DFT results

Calculations on Ba2Co3IrAs4 (space group C222) with PET-OMat-S (machine-learned potential) yield an elastic Debye temperature of 255.5 K. Experimentally, BaCo1.5Ir0.5As2 (alloy, I4/mmm) has a Debye temperature of 297 K (calorimetric, T^3 term of relaxation heat capacity).
Calculations on CuIn2 (space group Fm-3m) with WC yield a density of states within about 0.4 eV of the Fermi level of 0.332 states/eV per atom.
With GGA-PBEsol, we obtain for Ni2AgSn (space group P63/mmc) (remark: without LO-TO splitting) a top optical phonon of 243 cm⁻¹.
With DD-r2SCANH, we obtain for lead zirconium oxide (space group R-3c) (on the lattice of BaZrO3) a computed smallest direct gap of 4.306 eV.
With r²SCAN, we obtain for BaCaN4 (space group C2) (remark: without LO-TO splitting) a top optical phonon of 1610 cm⁻¹.
Calculations on InAlPSb (space group Pmm2) (-3% biaxial strain in the (001) plane) with PBEsol on HSE06 bands with spin–orbit coupling yield an electron mobility at 300 K (mean over directions) of 832.6 cm²/(V s), an electron mobility at 300 K (in the strained plane, on average) of 754.7 cm²/(V s), an electron mobility at 300 K (normal to the strained plane) of 988.4 cm²/(V s), a hole mobility at 300 K (mean over directions) of 392.1 cm²/(V s), a hole mobility at 300 K (in the strained plane, on average) of 460.1 cm²/(V s) and a hole mobility at 300 K (normal to the strained plane) of 256.0 cm²/(V s).
With HSE, we obtain for BaSrZnGe (space group R3m) (remark: doubtful: it includes the strain energy of another functional's geometry) an energy of formation of -0.4 eV per atom.
Calculations on Cu2ZnGeSeS2Te (space group Cm) with WC yield a computed band gap of 0.0 eV.
Calculations on orthorhombic ruthenium diboride (+1% biaxial strain in the (010) plane) with HSE yield a density of states within about 0.2 eV of the Fermi level of 0.129 states/eV per atom.
With DFT-LDA, we obtain for SiC (space group Cmmm) (at 6 GPa) a lowest optical phonon at the zone centre (negative if imaginary) of 222.2 cm⁻¹.
Calculations on NaSrZnBi (space group F-43m) with SevenNet-0 (machine-learned potential) yield a lowest optical phonon at the zone centre (negative if imaginary) of 48.22 cm⁻¹.
With GGA-PBEsol, we obtain for TiIn3 (space group I4/mmm) a volume of 21 Å³ per atom.